First-principles data

Tl6Br5F (space group C2/m); r2SCAN+rVV10 shifted to the HSE06 gap; refractive index (589 nm, 24° from c) 2.40; refractive index at 589 nm for light polarized along b 2.43; 589 nm refractive index along an indicatrix axis inclined at 47° to a 2.46
ZrRh4Pt7 (space group P-1); r2SCAN; average atomic basin volume of zirconium from Bader analysis 11.1 Å^3; average atomic basin volume of rhodium from Bader analysis 14.1 Å^3; average atomic basin volume of platinum from Bader analysis 16.3 Å^3
CaNi6Si4 (space group P-6m2); r2SCAN; C_abs/V of a small sphere in water (400–700 nm) 19 μm²/μm³; C_abs/V of a small sphere in water (700–1350 nm) 6.9 μm²/μm³
Cs4U3Mo3O20 (space group P1); r2SCAN; average atomic basin volume of cesium from Bader analysis 37.3 Å^3; average atomic basin volume of uranium from Bader analysis 14.3 Å^3; average atomic basin volume of molybdenum from Bader analysis 10.7 Å^3; average atomic basin volume of oxygen from Bader analysis 16.9 Å^3
CeCo2Ge2 (space group I4/mmm); r2SCAN; incompressibility 111 GPa
Zn2Fe3VO8 (space group C2/m); r2SCAN+U; calculated minimum direct band gap 1.07 eV
Ca3Zn4Ge4 (space group Immm); r2SCAN; ⟨ε_2^inter⟩ (800–2500 nm) 15
dimolybdenum carbide (space group Pnnm); r2SCAN; incompressibility 307 GPa; vs expt.: Mo2C (Pbcn): bulk modulus 307 GPa (by high-pressure x-ray diffraction)